Computed values

When SiO2 (P3121) is measured, the volume is 12.62 Å³/atom (diffraction). MACE-MPA-0 (machine-learned potential) gives β-cristobalite silicon(IV) oxide (space group I-42d) an atomic volume of 15.8 Å³/atom.
MACE-MPA-0 (machine-learned potential) gives the barium iridium zinc nitride Ba2IrZnN (space group P4/mmm) an atomic volume of 26.8 Å³/atom.
PBEsol+D3(BJ) gives the cadmium mercury selenide CdHgSe2 (space group I-42d) an atomic volume of 28.4 Å³/atom.
When InAs (F-43m) is measured, the volume is 27.79 Å³/atom (diffraction). r2SCAN+D3(BJ) predicts that rocksalt indium monoarsenide (space group Fm-3m) has an atomic volume of 22.5 Å³/atom.